Calculated properties

Compound, Symmetry, System, Method, Remark, Result, expt.
C7 Ge1 Si6, I4̄m2, -, PBE, -, formation energy -0.17 eV per atom, -
kyanite (Al₂SiO₅), -, -, AM05, -, computed smallest direct gap 5.777 eV, "band gap = 9.4 eV (kyanite, 300 K, normal-incidence specular reflectance)"
Se3 Si1 Zn1, Cm, at 2 GPa, optB88-vdW, -, hole mass (harmonic mean over directions) 0.496 m_e, -
Se8 Ti1 V1 Zr2, -, atomically thin sheet, WC, -, spin polarisation near the Fermi level 64.61 %; largest spin moment on one atom 1.388 μB, -
Ba1 O9 Sr2 Ti3, P3̄m1, "+1% biaxial strain in the (0001) plane, other dimensions held", rigid-ion Morse (force field), -, "energy relative to the unstrained cell 3.207 meV/atom; mean in-plane stress, positive in tension 4.015 GPa", -
InS (indium monosulfide), P6₃/mmc, -, rev-vdW-DF2, -, shear modulus (Hill average) 15.93 GPa; Young's modulus (Hill average) 40.70 GPa; elastic constant C11 71.07 GPa; elastic constant C12 24.02 GPa; elastic constant C13 15.20 GPa, -
Ga-jadeite (NaGaSi₂O₆), -, "+2.25% uniaxial strain along [100], other dimensions held", PBE, -, "energy relative to the unstrained cell 2.674 meV/atom; uniaxial stress, positive in tension 3.789 GPa", -
ZrTiSe4, P-3m1, on the lattice of ZrTiS4, PBE+D3(BJ), -, bulk modulus 77 GPa, -
infinite-layer CaFeO₂, P4/mmm, -, LDA, -, volume 10.8 Å³ per atom, volume = 12.69 Å³/atom (diffraction)
CuCrO₂ (cuprous chromite), C2/m, -, LDA, -, net magnetic moment 0.00 μB per atom, -
Ge2 Si2 W3 Zr1, Pmm2, on the lattice of ZrTi3Si2Ge2, PBEsol, -, mean distance to the nearest neighbour 2.639 Å; mean distance from the W site to its 12 nearest neighbours 2.841 Å, -
Al5 As1 P4, Imm2, -, PBE, -, formation energy -0.60 eV per atom, -
Sn5ZnSe6, R3, -, GLLB-SC, -, computed smallest direct gap 1.165 eV, -
O6 Pb1 Sr2 Ti1, P4/mmm, -, SevenNet-l3i5 (machine-learned potential), -, shear modulus (Hill average) 74.39 GPa; Young's modulus (Hill average) 186.9 GPa; elastic constant C11 245.1 GPa; elastic constant C12 71.41 GPa; elastic constant C13 66.84 GPa; elastic constant C33 247.7 GPa, -
Mo1 S1 Se1, -, atomically thin sheet, PBEsol, doubtful, electron affinity 3.77 eV, -
Ge1 S1 Se1, Cc, -1% uniaxial strain along [001], PBE, -, volume 27.3 Å³ per atom, -